First-principles data

HSE06 run on lithium hexafluorostannate (Li2SnF6) [P321], biaxially strained by -1% in the (10-10) plane (remark: doubtful: the cell isn't fully relaxed) finished: calculated smallest valence-to-conduction band gap at the same k-point = 8.036 eV, orientationally averaged effective hole mass (harmonic average) = 9.227 m0, ΔE vs. the undeformed cell = 0.489 meV atom⁻¹, mean in-plane stress σ_∥ (positive = tensile) = -0.668 GPa
r2SCAN+D3(BJ) run on skippenite (Bi2Se2Te) [R-3m], +3% biaxial strain in the (11-20) plane finished: calculated smallest valence-to-conduction band gap at the same k-point = 1.044 eV [lab value: unstrained Bi2Se2Te (alloy, R-3m): band gap = 0.25 eV (ARPES at 10-80 K)]